First-principles data

GGA-PBE gives the (110) surface plane of NbRu2Al [P4/mmm] (film thickness 4.4 Å) a DOS near EF (about ±0.2 eV) of 0.994 states/eV per atom.
r2SCAN meta-GGA predicts that lead at the aluminum position (4-fold site) in Pt2TiAl6 [C2/m] (1 out of 24) has a DOS near EF (about ±0.4 eV) of 0.556 states/eV per atom.
DFT-LDA predicts that silicon at the germanium position in Cu2Sb-type manganese aluminum germanide (doped with 25% silicon) has a DOS near EF (about ±0.4 eV) of 0.590 states/eV per atom, a spin polarization near EF of -33.33 %, a total magnetization of the cell of 7.598 Bohr magnetons and a maximum local spin moment of 1.860 Bohr magnetons.
PET-OMAD-S (machine-learned potential) predicts that Hf4AgZnGa6 [C2/m] has a volume of 16.5 Å^3/atom.
MACE-MPA-0 (machine-learned potential) predicts that ordered Hf0.5Zr0.5O2 [I41/a] has a volume of 11.5 Å^3/atom.
When MgCr2O4 (Fd-3m) is measured, the ordered moment is 2.63 μB (for Cr, 4.2 K). mBJ predicts that magnesiochromite (magnesium chromite) (remark: not the ground state) has a maximum local spin moment of 2.753 Bohr magnetons.
In the lab, WP2 (Cmc21) shows a band gap of 0 eV (a metal, no gap). AM05 predicts that orthorhombic tungsten diphosphide has a calculated E_gap of 0.00 eV.
CHGNet 0.3.0 (machine-learned potential) predicts that the (001) surface plane of β-iron monoboride [Pnma] (film thickness 8.0 Å) has a surface energy γ of 1.66 J/m2.
HSE06@PBE gives bismuth selenochloride (BiSeCl) [Pnma] a calculated Eg (direct) of 2.277 eV.
GGA-PBE gives ordered K0.5Rb0.5SrCl3 [Cmmm] a one-third of the trace of the high-frequency dielectric tensor of 2.466 and a mean long-wavelength refractive index of 1.570.
WC predicts that the (010) surface plane of GeSi2N4 [P21/m] (film thickness 7.4 Å) has an E_vac − E_CBM of 4.72 eV.
GGA-PBEsol predicts that the (100) surface plane of ordered Sn0.5Ge0.5O2 [Cmmm] (film thickness 9.7 Å) has an E_vac − E_CBM of 7.09 eV.
HSE06 hybrid DFT predicts that the (010) surface plane of Ge2BiSbTe5 [Cm] (film thickness 12.3 Å) (remark: doubtful: the step to a band edge, which was taken from another method's bands, may not hold here) has a calculated E_gap of 1.11 eV.
GGA-PBE gives silicon at the aluminum position in B2 iron monoaluminide (1 out of 16) a substitution energy E_sub of -0.62 eV.
When Ag (Fm-3m) is measured, the mean surface energy is 1.14 J/m² (crystal-vapor). GGA-PBE predicts that the (111) surface of Ag [Fm-3m] (21.5 Å film) has a surface energy γ of 0.72 J/m2.
r2SCAN meta-GGA predicts that MgAl3Si8 [R-3m] has a DOS near EF (about ±0.4 eV) of 0.263 states/eV per atom and a ΔH_mix relative to MgSi2 (R-3m) and AlSi2 (R-3m) of 12.81 meV per atom.
SevenNet-0 (machine-learned potential) predicts that BeAl2Ni3 [P-3m1] has a polycrystalline shear wave velocity of 2.319 km s⁻¹ and a Debye temperature from elastic wave velocities of 351.2 K.
GGA-PBE gives body-centered cubic niobium a DOS near EF (about ±0.2 eV) of 1.452 states/eV per atom and an average Fermi velocity of 5.826 10⁵ m/s.
GGA-PBE gives HfTa2Si6 [C222] (remark: doubtful: it includes the strain energy of another functional's geometry) a formation energy from the elements of -0.49 eV/atom.
GGA-PBE gives RuCoSi2 [P4/mmm] (remark: without LO-TO splitting) a highest-frequency Γ mode without LO–TO splitting of 448 1/cm.
RPBE gives the (010) surface plane of ordered NiSi0.5Ge0.5 [Pmc21] (film thickness 5.8 Å) a work function Φ of 4.18 eV.
GGA-PBE gives the (100) surface plane of WTiO4 [I-4m2] (film thickness 3.9 Å) a mean nearest-neighbor separation of 1.861 Å, a film thickness (nucleus to nucleus) of 2.885 Å and a minimum interatomic distance of 1.773 Å.
r2SCAN meta-GGA predicts that the (010) surface of GeSiO4 [Cmmm] (12.4 Å film) has an E_vac − E_CBM of 5.57 eV.
GGA-PBEsol gives the (010) surface plane of Fe2Co [Fmmm] (film thickness 7.9 Å) a net spin moment of 2.32 μB per atom.
GGA-PBEsol predicts that the (010) surface plane of NaMnH4 [Cmmm] (film thickness 10.2 Å) has a calculated E_gap of 0.00 eV.
PET-MAD-S 1.6 (machine-learned potential) predicts that InGa3P3As [Amm2] has a ΔH_mix relative to In4P3As (Amm2) and Ga4P3As (Amm2) of 38.81 meV per atom.
GGA-PBEsol predicts that the (100) surface plane of Sc2AlN3 [Cmc21] (film thickness 10.6 Å) has a surface energy γ of 1.57 J/m2.
SevenNet-l3i5 (machine-learned potential) predicts that the neutral carbon interstitial in ordered Hf0.75Zr0.25N [I4/mmm] (32-atom simulation cell, with respect to the elemental phases) has an E_form of 3.31 eV.
GGA-PBEsol predicts that the (100) surface plane of VRh2Sn [I4/mmm] (film thickness 8.0 Å) has a net spin moment of 0.19 μB per atom.
PET-OMAD-S (machine-learned potential) predicts that TiWAsP [Imm2] (remark: without LO-TO splitting) has a highest-frequency Γ mode without LO–TO splitting of 402 1/cm.
Experimentally, ZrO2 (tetragonal, P42/nmc) has a mean surface energy of 0.9 J/m² (nanostructure, surface enthalpy, nanocrystalline samples, area from XRD crystallite size, oxide melt solution calorimetry). SevenNet-0+D3(BJ) (machine-learned potential) gives the (101) surface plane of t-zirconia (film thickness 11.8 Å) a surface energy γ of 1.29 J/m2.
GGA-PBE predicts that a (10-10) film of NbN (about 8 Å thick, with Ta for the outermost Nb) has a DOS near EF (about ±0.2 eV) of 0.474 states/eV per atom.